First-principles data

According to PET-OMAD-S (machine-learned potential), Al4HgIn3Zn4 [I4mm, #107] has an average volume per atom of 18.8 A^3/atom.
At the HISS level, ordered Ba0.5Ca0.5Se [P63/mmc, #194] shows an average volume per atom of 30.8 A^3/atom.
At the PBEsol level, Mo3N5Ta2 [P-6m2, #187] shows an average volume per atom of 10.2 A^3/atom.
At the PBEsol level, rock-salt MgSe [Fm-3m, #225] (uniaxial [001] strain of +1.2%) shows an average volume per atom of 20.3 A^3/atom.
According to MS-B86bl, LiLuZn [P-62m, #189] has an average volume per atom of 20.0 A^3/atom.
At the HSE06 level, BaGa3Si [I4mm, #107] shows an average volume per atom of 22.0 A^3/atom.
According to PET-OMAD-S (machine-learned potential), GeLi2Se2Te [Imm2, #44] has an average volume per atom of 25.1 A^3/atom.
According to r2SCAN+D4+SOC, BiCa2OSbSr2 [I4mm, #107] (uniaxial [001] strain of -1%) has an average volume per atom of 27.8 A^3/atom.
At the PET-OMAD-S (machine-learned potential) level, chalcopyrite CuInTe2 shows an average volume per atom of 29.7 A^3/atom. In the lab, it shows a volume of 29.33 Å³/atom (diffraction).
According to PET-MAD-S 1.6 (machine-learned potential), ordered W0.5Mo0.5Ru3 [P-6m2, #187] has an average volume per atom of 14.0 A^3/atom.
At the r2SCAN level, Pb5SSe3Te [I4mm, #107] (uniaxial [001] strain of -0.75%) shows an average volume per atom of 30.2 A^3/atom.
According to PBEsol, Cd2Sc [P6/mmm, #191] has an average volume per atom of 20.7 A^3/atom.
At the SevenNet-l3i5 (machine-learned potential) level, spinel GeMg2O4 shows an average volume per atom of 10.4 A^3/atom. In experiments on GeMg2O4 (Fd-3m), the volume is 10.01 Å³/atom (diffraction).
At the PET-OMat-S (machine-learned potential) level, Rb2H2Te [C2/c] (+0.8% biaxial strain in the (100) plane) shows an average volume per atom of 32.3 A^3/atom.
According to SCAN, CO3Sr [R3m, #160] (uniaxial [0001] strain of -1.5%) has an average volume per atom of 12.5 A^3/atom. As measured, unstrained CO3Sr (Pnma) has a volume of 12.95 Å³/atom (diffraction).
According to rVV10, Ge3Se2Sn3Te4 [Cm, #8] (under an applied pressure of 3 GPa) has an average volume per atom of 28.0 A^3/atom.
At the HSE06 level, Be2Sn2P3As [C2] shows an average volume per atom of 20.3 A^3/atom.
At the r2SCAN level, AuGa2InLa [Imm2, #44] shows an average volume per atom of 22.1 A^3/atom.
At the rev-vdW-DF2 level, SnSiGe2 [P3m1] shows an average volume per atom of 26.0 A^3/atom.
According to r2SCAN, ideal beta-cristobalite GeO2 has an average volume per atom of 20.7 A^3/atom. In the lab, GeO2 (P42/mnm) shows a volume of 9.26 Å³/atom (diffraction).
According to MACE-MPA-0 (machine-learned potential), Cu2ZnGeTe4 [I-4] (-1.5% biaxial strain in the (001) plane) has an average volume per atom of 28.0 A^3/atom.
According to MS-B86bl, Ca4As2HI [R-3m] has an average volume per atom of 28.0 A^3/atom.
According to r2SCAN, CdZn4O5 [I-4m2] has an average volume per atom of 12.6 A^3/atom.
According to PET-OMat-S (machine-learned potential), MnP-type WP [Pnma] (+1% biaxial strain in the (010) plane) has an average volume per atom of 14.8 A^3/atom. In the lab, unstrained WP (Pnma) shows a volume of 14.39 Å³/atom (diffraction).